Computed values

crystal, space group, method, V/N [A^3/atom], expt.
Hf4S4TeSe3, P1, r²SCAN+D3(BJ), 24.7, -
BN, "F-43m, No. 216", DFT-PBE, 5.9, volume = 5.91 Å³/atom (diffraction)